According to MACE-MPA-0 (machine-learned potential), intermetallic FeAg₃ (Pm3̄m) (remark: not the ground state) has a volume of 17 Å³ per atom.
According to PBEsol+D3(BJ), antifluorite Mg₂Si (under biaxial strain of -0.75% in the (001) plane) has a volume of 20 Å³ per atom. In experiments on unstrained Mg2Si (Fm-3m), the volume is 21.22 Å³/atom (diffraction).
According to PBE, TaRuRhAl (P4mm) has a calculated band gap of 0.0 eV.
At the PET-OMAD-S (machine-learned potential) level, In (Cmce) shows a bulk modulus of 39 GPa. As measured, In (I4/mmm) has a bulk modulus of 41.1 GPa (300 K).
According to PBEsol, intermetallic AgTi₃ (I4/mmm) (in the AgAl₃ lattice) has a resistivity times mean free path, ρλ (in the basal plane) of 9.213 10⁻¹⁶ Ω m² and a resistivity times mean free path, ρλ (along c) of 13.20 10⁻¹⁶ Ω m².
At the PET-OMAD-S (machine-learned potential) level, cubic Na3Sb (Fm-3m) shows a shear modulus (Hill average) of 10.86 GPa, a Young's modulus (Hill average) of 27.89 GPa, an elastic constant C11 of 25.06 GPa, an elastic constant C12 of 19.78 GPa, an elastic constant C44 of 24.94 GPa and a Poisson's ratio (Hill average) of 0.284.
At the PBE level, ordered Sc₀.₅Ga₀.₅N (R3̄m) (under biaxial strain of +1% in the (0001) plane) shows an energy relative to the unstrained cell of 2.981 meV/atom and a mean in-plane stress, positive in tension of 4.605 GPa.
According to PET-OMat-S (machine-learned potential), β-HGaO2 (Pmn21) has a volume of 8 Å³ per atom. Experimentally, HGaO2 (Pnma) has a volume of 8.19 Å³/atom (diffraction).
At the LDA level, Rb3LiI4 (Pm-3m) shows a hole mass (harmonic mean over directions) of 0.915 m_e.
According to WC, AlBN₂ (P3m1) has a hole mass (harmonic mean over directions) of 0.831 m_e.
According to SevenNet-0 (machine-learned potential), AlGa₂N₂P (I4̄m2) has a formation energy of -0.5 eV per atom.
According to HSE06@PBE, potassium lanthanum sulfide (KLaS₂) (R3̄m) (under biaxial strain of +4.5% in the (0001) plane, other dimensions fixed) has a calculated band gap of 3.8 eV. Measurements on KLaS2 (R-3m) find a band gap of 3.82 eV (doped, band edge in photoluminescence excitation).